Cd3Se2Te (No. 156) by WC (remark: doubtful: the gap is so narrow that the bands may be crossed or inverted) => computed band gap 0.1 eV
Zn4O3S (No. 121) by HSE06 => computed band gap 2.3 eV
MgGa2SiP4 (No. 121) by DD-r²SCANH => computed band gap 2.3 eV
aluminum oxide (Al2O3) (No. 36), +2% (001) biaxial strain by HSE06 => computed band gap 5.8 eV [experiment: unstrained Al2O3 (phase not stated): band gap = 8.8 eV (direct)]
Cs2PbS2O8 (No. 166) by RS-DDH => computed band gap 7.4 eV
CaNiSi2 (No. 12) by rVV10 => computed band gap 0.0 eV
Mg2CuAu4 (No. 139) by HSEsol => computed band gap 0.0 eV
TiZr3SSe7 (P3m1), -0.5% biaxial strain in the (0001) plane by HISS+SOC => computed band gap 0.8 eV
ZnCdAl2Cl8 (No. 1) by DSH+SOC => computed band gap 5.6 eV
Sc5Nb2O12 (No. 12), -1.5% (100) biaxial strain by HSE06 => computed band gap 0.0 eV
Sr2V2O7 (C2/m) by HSE06 => computed band gap 4.9 eV [experiment: Sr2V2O7 (P-1): band gap = 2.97 eV (powder, UV-visible absorption edge)]
Be5STe4 (No. 160), +2% equibiaxial strain in (10-10), other strain components zero by TASK => computed band gap 2.7 eV
manganese thiochromite (MnCr2S4) (No. 2), constrained to the MnCr2Se4 lattice by vdW-DF2 => computed band gap 0.7 eV
CaTiZnGa (No. 216), constrained to the CaScZnGa lattice by LDA => computed band gap 0.0 eV
CaZrSi2O7 (C2) by r²SCAN+D3(BJ) => computed band gap 5.4 eV
barium yttrium oxide (BaY2O4) (No. 227) by r2SCAN => computed band gap 3.9 eV
MgZn3O4 (No. 115) by BLYP => computed band gap 1.3 eV [experiment: MgZn3O4 (alloy, P63mc): band gap = 3.83 eV (film, optical absorption)]
SrCaSnO4 (No. 26) by vdW-DF3-opt1 => computed band gap 2.6 eV
SrCaI3Br (No. 12) by M05 => computed band gap 5.9 eV
barium aluminum niobate (Ba2AlNbO6) (No. 225), uniaxially strained by +2.4% along [111] by DSH => computed band gap 5.5 eV
YSI (No. 166) by DD-RSH-CAM => computed band gap 3.9 eV
SrIrZn (No. 187) by HSE06 => computed band gap 0.0 eV
AgMg2BO4 (No. 121) by HSE06 => computed band gap 2.8 eV
La2GeMoO8 (No. 82), +2.4% (001) biaxial strain by PBEsol => computed band gap 2.6 eV